## barium manganese antimonide (BaMnSb2) (#139)
vdW-DF-cx results
remark: not the ground state
electronic density of states near the Fermi level (within about 0.2 eV): 0.778 states/eV per atom
spin polarization near the Fermi level: -17.22 %
highest spin moment of any atom: 3.908 μ_B
measured: ordered moment = 3.95 μB (for Mn, at 4 K, by neutron diffraction, on a single crystal)

## FeCoPdNi (Pmmm)
DFT (PBE) results
electronic density of states near the Fermi level (within about 0.2 eV): 0.687 states/eV per atom
spin polarization near the Fermi level: -55.20 %
highest spin moment of any atom: 2.846 μ_B

## ordered Al0.75In0.25 (#221)
DFT-LDA results
electronic density of states near the Fermi level (within about 0.2 eV): 0.438 states/eV per atom
mean Fermi velocity ⟨v_F⟩: 12.37 10⁵ m/s

## intermetallic Ni2Ga3 (#164)
LDA (VWN) results
electronic density of states near the Fermi level (within about 0.2 eV): 0.303 states/eV per atom

## intermetallic TaW6Mo (#10), -1% isotropic strain within the (001) plane
PBE+SOC results
electronic density of states near the Fermi level (within about 0.2 eV): 0.425 states/eV per atom

## B2 AlPd (Pm-3m), +1.6% uniaxial strain along [110], other dimensions held
DFT (PBEsol) results
electronic density of states near the Fermi level (within about 0.2 eV): 0.318 states/eV per atom
E_strained − E_unstrained: 2.577 meV/atom
uniaxial stress σ (positive in tension): 3.820 GPa

## L12 YPd3
AM05 results
electronic density of states near the Fermi level (within about 0.2 eV): 0.586 states/eV per atom
mean Fermi velocity ⟨v_F⟩: 4.050 10⁵ m/s

## titanium vanadium phosphide (TiVP2) (#44)
DFT-LDA results
remark: doubtful: the smearing may have much effect on the result
electronic density of states near the Fermi level (within about 0.2 eV): 0.965 states/eV per atom
mean Fermi velocity ⟨v_F⟩: 1.756 10⁵ m/s
highest spin moment of any atom: 0.000 μ_B

## intermetallic Ru5Rh (#187)
DFT (PBEsol) results
electronic density of states near the Fermi level (within about 0.2 eV): 0.877 states/eV per atom

## intermetallic CoCu2Al3 (#42), under 5 GPa
DFT (PBE) results
electronic density of states near the Fermi level (within about 0.2 eV): 0.512 states/eV per atom

## Ta2GeO2, sheet
AM05 results
electronic density of states near the Fermi level (within about 0.2 eV): 0.525 states/eV per atom

## intermetallic ZrAg (#166)
r2SCAN meta-GGA results
electronic density of states near the Fermi level (within about 0.2 eV): 0.994 states/eV per atom
mean Fermi velocity ⟨v_F⟩: 4.211 10⁵ m/s
energy relative to the P4/nmm phase: 260.8 meV/atom

## Cr (chromium metal) (#229)
DFT (PBEsol) results
electronic density of states near the Fermi level (within about 0.2 eV): 0.688 states/eV per atom
mean Fermi velocity ⟨v_F⟩: 5.417 10⁵ m/s
unscreened plasma energy averaged over polarisation directions: 7.380 eV
directionally averaged resistivity–mean free path product: 5.653 10⁻¹⁶ Ω m²

## bcc Fe (Im-3m)
r2SCAN meta-GGA results
electronic density of states near the Fermi level (within about 0.2 eV): 0.751 states/eV per atom
mean Fermi velocity ⟨v_F⟩: 4.436 10⁵ m/s
spin polarization near the Fermi level: -67.50 %
Hill shear modulus: 66.60 GPa
Young's modulus (Voigt–Reuss–Hill average): 178.1 GPa
elastic stiffness coefficient c11: 230.5 GPa
measured: shear modulus = 81.6 GPa (293 K), Young's modulus = 210 GPa (welded), C11 = 243.1 GPa (bcc)

## cobalt hafnium zirconium silicide (Co4HfZrSi4) (#12), applied [001]–[010] shear of +5.4%
DFT (PBE) results
electronic density of states near the Fermi level (within about 0.2 eV): 0.561 states/eV per atom
E_strained − E_unstrained: 16.26 meV/atom
shearing stress (τ): 7.167 GPa

## Ga4S3Se3 (P2/m)
r2SCAN+rVV10 results
remark: doubtful
electronic density of states near the Fermi level (within about 0.2 eV): 0.111 states/eV per atom

## Sn2AsBr (Amm2), at 1 GPa
DFT-LDA results
remark: doubtful
electronic density of states near the Fermi level (within about 0.2 eV): 0.203 states/eV per atom

## Si2CGe (#115)
WC results
electronic density of states near the Fermi level (within about 0.2 eV): 0.125 states/eV per atom

## Heusler Ni2MnSn (#225)
DFT (PBE) results
electronic density of states near the Fermi level (within about 0.2 eV): 0.648 states/eV per atom
mean Fermi velocity ⟨v_F⟩: 4.501 10⁵ m/s
spin polarization near the Fermi level: -26.22 %
highest spin moment of any atom: 3.583 μ_B

## calcium gallium hydride (CaGa2H2) (#164), in the unit cell of BaGa2H2
optB88-vdW results
electronic density of states near the Fermi level (within about 0.2 eV): 0.063 states/eV per atom

## Eu2Sc2CAs2 (#187)
DFT (PBEsol) results
remark: doubtful
electronic density of states near the Fermi level (within about 0.2 eV): 0.964 states/eV per atom
spin polarization near the Fermi level: 90.91 %

## zirconium niobium nitride (Zr4NbN5) (#166)
DFT (PBEsol) results
electronic density of states near the Fermi level (within about 0.2 eV): 0.360 states/eV per atom

## barium lead oxide (Ba3PbO) (#221), in the unit cell of Sr3PbO
revTPSS results
electronic density of states near the Fermi level (within about 0.2 eV): 0.210 states/eV per atom

## TiN (Fm-3m), on the lattice of TiC
r2SCAN meta-GGA results
electronic density of states near the Fermi level (within about 0.2 eV): 0.452 states/eV per atom
mean Fermi velocity ⟨v_F⟩: 6.728 10⁵ m/s